Compound & Symmetry & Functional & Result & observed \\
\hline
Sr3Os2Tc2O12 & R32 & DFT-r2SCAN & volumetric mass density 7.20 g/cm³; signed distance to the hull of all other phases (positive above) 33 meV/atom; energy of cohesion 5.63 eV per atom & - \\
LiF & Fm-3m & PBEsol, quasi-harmonic to first order & orientationally averaged linear TEC α at room temperature (GGA-PBEsol) 37.8 ppm/°C; GGA-PBEsol mean Grüneisen coefficient at room temperature 1.80 & linear thermal expansion coefficient = 34.2 10⁻⁶/K (rock-salt, bulk value), Grüneisen parameter = 1.5 (295 K, quoted experimental value) \\
W2MoTe6 & P-62m & r2SCAN+D4 & formation energy from the elements -0.1 eV per atom & - \\
Ba3Sr4V2O11 & I4/mmm & r2SCAN+U+rVV10 & V/N 16 Å³ per atom & - \\
Ni2ZrAl & Fm-3m & DFT-PBE & V/N 14 Å³ per atom & - \\
Pb2CdWO6 & Fm-3m & DFT-HSE06 & theoretical band gap 3.6 eV & - \\
BaCu2O2 & I41/amd & DFT-PBE & magnetic moment per atom 0.0 μ_B/atom & - \\
NaLaYb2O4 & I4/mmm & r2SCAN+rVV10 & V/N 14 Å³ per atom & - \\
Nb2AsTe2 & R-3m & r2SCAN+rVV10 & V/N 24 Å³ per atom & - \\
CsSbBr6 & C2/c & r2SCAN+rVV10 & magnetic moment per atom 0.0 μ_B/atom & - \\
Mg2MoO4 & Cmmm & r2SCAN+U & V/N 11 Å³ per atom & - \\
BaCuB2O5 & C2 & DFT-HSE06 & theoretical lowest direct bandgap 4.27 eV & - \\